Computed values

B19 TiAu, pressurized to 10 GPa by LDA (VWN) (remark: doubtful: the smearing may have much effect on the result) => largest spin moment on one atom 0.000 μB; vs measured: TiAu (orthorhombic Pmma) at ambient pressure: ordered moment 0.15 μB (for Ti, neutron diffraction)